- ordered Sc$_{0.4}$Ga$_{0.6}$N (space group P6$_3$/mmc, no. 194): r2SCAN total magnetic moment per atom 0.00 Bohr magnetons per atom
- full-Heusler AlVFe$_2$(1 1 0) slab, no spin: r2SCAN surface energy per unit area 3.30 J/m2
- InYN$_2$ (space group Pnma, no. 62): r2SCAN mean atomic volume 13.8 Å^3/atom
- Ni2Pd3 (space group I4/mmm): PBEsol+DMFT at 600 K with a fixed double counting share of the density of states projected onto magnetic ions at the poorer gap edge in dynamical mean-field theory (0 if there is no gap or a wide band sets it) 0.00 %
- PdHf$_5$Ca (space group P2$_1$/m, no. 11): r2SCAN (remark: the magnetic order is undecided) maximum magnetic moment on an individual atom 0.14 Bohr magnetons, saturation magnetic polarisation J$_s$ 0.02 T, abs(P(E$_F$)) 6 %, energetic preference for ferromagnetism over the lowest-lying alternative ordering 2 meV per magnetic atom
- RbLiFe2O4 (space group P-62c): r2SCAN+U maximum magnetic moment on an individual atom 3.67 Bohr magnetons, saturation magnetic polarisation J$_s$ 0.00 T, energetic preference for ferromagnetism over the lowest-lying alternative ordering -314 meV per magnetic atom
- MgCu$_2$O$_4$ (space group Fd$\bar{3}$m, no. 227): r2SCAN crystallographic density D$_x$ 5.01 g/cm^3, crystal binding energy relative to isolated atoms 4.25 eV atom⁻¹
- CrSc$_5$Fe$_3$Cu$_3$O$_{15}$ (space group P31m, no. 157): r2SCAN+U+rVV10 theoretical E$_{gap}$ 1.40 eV
- MoW$_2$N$_5$ (space group P31m, no. 157): r2SCAN crystallographic density D$_x$ 10.57 g/cm^3, crystal binding energy relative to isolated atoms 6.15 eV atom⁻¹, density of states at the Fermi level 0.08 per eV per atom
- Sc$_3$Li$_2$P$_3$S(0001) slab (space group R3m, no. 160): r2SCAN surface energy per unit area 0.49 J/m2
- orthorhombic Ba2SiO4 (space group Pnma): r2SCAN theoretical E$_{gap}$ 5.40 eV
- Ge$_2$S$_5$ (space group Cm, no. 8), no spin: r2SCAN+rVV10 ΔE$_f$ -0.24 eV atom⁻¹
- VNbAl$_2$Te$_6$ (space group C2/m, no. 12): r2SCAN+rVV10 mean atomic volume 28.7 Å^3/atom
- MgHfO$_4$H$_2$(0 1 1) slab (space group P2$_1$/c, no. 14): r2SCAN+rVV10 surface energy per unit area 1.29 J/m2
- HgNaSb (space group P6$_3$mc, no. 186): r2SCAN ΔE$_f$ -0.35 eV atom⁻¹
- AgTmKO$_2$ (space group R$\bar{3}$m, no. 166): r2SCAN mean atomic volume 18.0 Å^3/atom
- Re$_5$W$_3$C$_8$ (space group P$\bar{6}$m2, no. 187): r2SCAN total magnetic moment per atom 0.00 Bohr magnetons per atom
- Ca3ZrO5 (space group Pnma): r2SCAN total magnetic moment per atom 0.00 Bohr magnetons per atom
- Ga$_2$BeGeN$_4$ (space group P3m1, no. 156): r2SCAN theoretical E$_{gap}$ 1.01 eV
- AlGeO₆Ta (space group P-31c): r2SCAN+U total magnetic moment per atom 0.00 Bohr magnetons per atom
- PdMnGe (space group P$\bar{6}$2m, no. 189): r2SCAN maximum magnetic moment on an individual atom 3.90 Bohr magnetons, saturation magnetic polarisation J$_s$ 0.92 T, abs(P(E$_F$)) 1 %, energetic preference for ferromagnetism over the lowest-lying alternative ordering 9 meV per magnetic atom; vs measured: saturation moment per atom 1.167 μB (powder, 6 K, saturation magnetization)
- InMoO$_6$ (space group P2$_1$/m, no. 11): r2SCAN+rVV10 total magnetic moment per atom 0.00 Bohr magnetons per atom
- MoNb$_3$O$_8$ (space group Cm, no. 8): r2SCAN+U crystallographic density D$_x$ 5.01 g/cm^3, energy relative to the most stable decomposition products 109 meV/atom
- In$_5$Cs$_9$Si$_7$O$_{26}$ (space group R3, no. 146): r2SCANh theoretical smallest direct band-gap energy E$_g$,dir 1.74 eV, crystallographic density D$_x$ 4.81 g/cm^3, energy relative to the most stable decomposition products 102 meV/atom
- Mn$_2$CoZn$_2$LiO$_8$ (space group P2$_1$2$_1$2$_1$, no. 19): r2SCAN+U mean atomic volume 9.8 Å^3/atom
- Pd3Ge2O5 (space group P321): r2SCAN ΔE$_f$ -0.87 eV atom⁻¹
- gamma-GaSe(11$\bar{2}$0) slab: r2SCAN+rVV10 surface energy per unit area 0.84 J/m2
- ordered W$_{1.5}$Mo$_{1.5}$Co$_2$BeC (space group F$\bar{4}$3m, no. 216): PBEsol compression modulus 302 GPa
- Co$_2$KTe$_2$ (space group Cmmm, no. 65): r2SCAN maximum magnetic moment on an individual atom 2.03 Bohr magnetons, saturation magnetic polarisation J$_s$ 0.00 T, energetic preference for ferromagnetism over the lowest-lying alternative ordering -41 meV per magnetic atom
- HfPtBa$_2$O$_6$ (space group P6$_3$/mmc, no. 194): r2SCAN total magnetic moment per atom 0.00 Bohr magnetons per atom
- Ti$_3$Na$_2$F$_8$ (space group C2/m, no. 12): r2SCAN+U ΔE$_f$ -3.16 eV atom⁻¹
- Ba13Se9S3 (space group R3): r2SCANh first-stage gravimetric selenium release capacity 27.4 %